Calculated properties

wurtzite GaSb (P63mc); r2SCAN+D3(BJ); G_Hill: 34.02 GPa; E_VRH: 85.04 GPa; second-order elastic constant C11: 105.5 GPa; second-order elastic constant C12: 39.77 GPa; second-order elastic constant C13: 23.15 GPa; vs observed: GaSb (F-43m): shear modulus 34 GPa (polycrystal, 298 K); GaSb (cubic, F-43m): Young's modulus 76 GPa (298 K)
R8 Si (R3̄, #148), (0001)-plane biaxial strain: +2%, cell clamped out of plane; spline MEAM (force field) (remark: doubtful: the cells may differ in a second way, such as a distortion that only some of them made, so their differences needn't come from the stated change; without LO-TO splitting); highest optical phonon frequency at Γ: 584 cm-1; vs observed: unstrained Si (diamond cubic, Fd-3m): highest zone-centre phonon 520 cm⁻¹ (single crystal, micro-Raman)
GaAlP2 (R3m), on the lattice of GaAlAs2; DFT (r2SCAN); lowest zone-centre optic mode frequency (negative when imaginary): 105.4 cm-1
ZrSi₂O₆ (C222, #21), +1.5% shear, axes [001] and [100]; DFT (PBE); calculated min. direct gap: 5.270 eV